Simulation summary

GW (G0W0@r²SCAN) run on W₂CuBiO₈ (P1̄) finished: calculated band gap E_g = 2.39 eV; vs experimental value: smallest direct gap = 1.95 eV (triclinic, powder, UV-vis absorption)
GW (G0W0@r²SCAN) run on Al₂Fe₃Si₃ (P1̄) finished: calculated band gap E_g = 0.52 eV; vs experimental value: band gap = 0.18 eV (polycrystal, Arrhenius plot of resistivity)
G0W0@r²SCAN run on SnNiZr half-Heusler, r2SCAN-optimized structure finished: calculated band gap E_g = 0.72 eV; vs experimental value: band gap = 0.5 eV (half-Heusler, single crystal, angle-resolved photoemission spectroscopy)
r²SCAN+DMFT at 600 K with a fixed double counting, paramagnetic run on high-temperature Ru₂Ge₃, r2SCAN-optimized structure finished: calculated band gap E_g = 0.50 eV; vs experimental value: band gap = 0.34 eV (tetragonal high-temperature phase, high-temperature phase, gap derived from resistivity, resistivity vs temperature)
r²SCAN+DMFT at 600 K with a fixed double counting, paramagnetic run on half-Heusler NiDySb, r2SCAN-optimized structure (remark: 4f levels left out) finished: calculated band gap E_g = 0.40 eV; vs experimental value: band gap = 0.13 eV (quoted experiment)
HSE06 run on GaFeDy₃S₇ (P6₃) (remark: 4f levels left out) finished: calculated band gap E_g = 2.49 eV
GW (G0W0@r²SCAN) run on Ba2AgCuSe2F2 (P-4m2) finished: calculated band gap E_g = 2.80 eV
HSE06 run on Fe₂CoRbCl₈ (P1̄) finished: calculated band gap E_g = 0.49 eV
GW (G0W0@r²SCAN) run on Ga₂CuAgSe₄ (I4̄) finished: calculated band gap E_g = 1.35 eV
HSE06 run on Mg2MnTcN4 (P2) finished: calculated band gap E_g = 1.02 eV
GW (G0W0@r²SCAN) run on CuSmS₂ (P2₁/c) (remark: 4f levels left out) finished: calculated band gap E_g = 2.20 eV
G0W0@r²SCAN run on V₂Ba₂Te₂O₁₁ (P2₁/m), r2SCAN-optimized structure finished: calculated band gap E_g = 5.19 eV
GW (G0W0@r²SCAN) run on LuYO₄ (Cm) finished: calculated band gap E_g = 6.60 eV
HSE06 run on ZnBaKF₆ (P312) finished: calculated band gap E_g = 0.73 eV
GW (G0W0@r²SCAN) run on SrCuSeF (P4/nmm) finished: calculated band gap E_g = 2.84 eV; vs experimental value: SrCuSeF (P4/nmm): band gap = 2.8 eV (film, UV-vis-NIR optical transmission)
G0W0@r²SCAN, plus r²SCAN's shift by spin-orbit coupling run on monoclinic Ti₂La₂O₇, r2SCAN-optimized structure finished: calculated band gap E_g = 4.62 eV; vs experimental value: optical gap = 4.0 eV
G0W0@r²SCAN, plus r²SCAN's shift by spin-orbit coupling run on TiCu₃LiS₄ (P4̄3m), r2SCAN-optimized structure finished: calculated band gap E_g = 2.64 eV; vs experimental value: band gap = 2.23 eV (powder, diffuse reflectance)
GW (G0W0@HSE06) run on Ag2CdGeTeSe3 (Cm) finished: calculated band gap E_g = 1.05 eV
HSE06 run on NpZnLi₂F₈ (Cmmm) finished: calculated band gap E_g = 4.12 eV
HSE06 run on PtCaSbO₆ (P3̄1c) finished: calculated band gap E_g = 0.50 eV
GW (G0W0@r²SCAN) run on RuSi₂ (Cmce) finished: calculated band gap E_g = 0.91 eV
HSE06 run on Co(CO3)(O2) (P1) finished: calculated band gap E_g = 3.09 eV
r²SCAN+rVV10 run on AgCeBr₄ (P2/m) finished: calculated band gap E_g = 1.03 eV
HSE06 run on MnP₂S₈ (P1̄) finished: calculated band gap E_g = 1.11 eV